DFT results

## Ag₂CuPSe₄ [#82]
r2SCAN meta-GGA results
computed electronic band gap: 0.64 eV

## Mg₅Ta₃N₈(011̄2) slab [#166]
r2SCAN meta-GGA results
γ_surf: 1.28 J/m^2

## YPt₂B [#180], temperature: 1600
PET-MAD, by classical dynamics results
mean linear thermal expansion coefficient from 300 to 1600 K by molecular dynamics with a universal interatomic potential: 10.7 10⁻⁶/K

## silver lead pyrophosphate (Ag₂PbP₂O₇) [#2], (1̄11) slab
r2SCAN meta-GGA results
γ_surf: 0.36 J/m^2

## Co₄GeO₈ [#216], NM calculation
r2SCAN meta-GGA results
bulk elastic modulus: 177 GPa

## Co₄Ga₃Ge [#229]
r2SCAN meta-GGA results
remark: the magnetic order is undecided
maximum local magnetic moment: 0.85 μ_B
magnetization: 0.00 T
unsigned degree of spin polarisation at E_F: 0.00 %
E(lowest non-FM order) − E(FM): -1 meV per magnetic atom

## MnNi₃Ga [#15]
r2SCAN meta-GGA results
bulk elastic modulus: 174 GPa

## Ni6Si2B [P-62m]
r2SCAN meta-GGA results
modulus of elasticity in shear: 87 GPa
Young's modulus: 233 GPa

## Ca2Cu2Si [C2/c]
r2SCAN meta-GGA results
ΔE_f: -0.33 eV atom⁻¹

## Cu₂BeSiTe₄ [#82]
r2SCAN meta-GGA results
mean atomic volume: 25.0 Å^3/atom

## AgPSe₃ [#12]
r2SCAN meta-GGA results
mean atomic volume: 24.5 Å^3/atom

## NbRh₄In₃(001) slab [#139]
r2SCAN meta-GGA results
work function: 3.99 eV

## CeMgPt [#189]
r2SCAN+rVV10 results
remark: the magnetic order is undecided
maximum local magnetic moment: 0.98 μ_B
magnetization: 0.21 T
unsigned degree of spin polarisation at E_F: 41 %
E(lowest non-FM order) − E(FM): 3 meV per magnetic atom

## Na3TlF6 [P21/c]
r2SCAN meta-GGA results
modulus of elasticity in shear: 19 GPa
Young's modulus: 50 GPa

## NiAsO3 [P21/c]
r2SCAN+U results
bulk elastic modulus: 99 GPa

## rosiaite-type calcium metaantimonate(0001) slab
r2SCAN meta-GGA results
ionization potential: 5.68 eV

## orthorhombic gadolinium molybdate
r2SCAN+U results
mean atomic volume: 17.1 Å^3/atom
measured: volume 17.03 Å³/atom (diffraction)

## Mo₅B₆ [#65]
r2SCAN meta-GGA results
mean atomic volume: 9.8 Å^3/atom

## Sc4FeAl3 [P4/mmm]
r2SCAN meta-GGA results
remark: the magnetic order is undecided
maximum local magnetic moment: 2.05 μ_B
magnetization: 0.00 T
unsigned degree of spin polarisation at E_F: 0.00 %
E(lowest non-FM order) − E(FM): -4 meV per magnetic atom

## ZB indium phosphide
r2SCAN+rVV10 results
bulk elastic modulus: 71 GPa
measured: bulk modulus 71 GPa (from measured elastic constants)

## BaTe2O6 [Cmcm]
DD-r2SCANH with spin-orbit coupling results
E_g^dir − E_g (DD-r2SCANH): 0.71 eV

## Li₂SrSiSe₄ [#121]
r2SCAN+rVV10 results
bulk elastic modulus: 40 GPa

## BaSiSe₃(111̄) slab [#12]
r2SCAN+rVV10 results
γ_surf: 0.32 J/m^2

## Na₄Ni₅O₁₀ [#2]
r2SCAN+U results
bulk elastic modulus: 122 GPa

## C15 LaRu2 [Fd-3m]
DFT (PBEsol) results
ΔE_f: -0.06 eV atom⁻¹

## MgNi₂Si₂ [#63]
r2SCAN meta-GGA results
ΔE_f: -0.40 eV atom⁻¹

## ZnAl₂GeN₄ [#121]
r2SCAN meta-GGA results
ΔE_f: -0.97 eV atom⁻¹

## NiPdGe₂ [#11]
r2SCAN meta-GGA results
total magnetic moment per atom: 0.00 Bohr magnetons per atom

## FeCo₄Al [#12]
r2SCAN meta-GGA results
modulus of elasticity in shear: 102 GPa
Young's modulus: 258 GPa

## ThMnCo₄(112̄1) slab [#187]
r2SCAN meta-GGA results
work function: 3.76 eV

## ScCrF₆ [#225]
PET-OMat corrected by r2SCAN, by heating in classical dynamics results
T_s (first symmetry-changing transition of the MD-averaged structure, DFT-corrected ML potential): 150 K

## Ca2BiMnO6 [P21/c], (011) surface
r2SCAN meta-GGA results
γ_surf: 0.70 J/m^2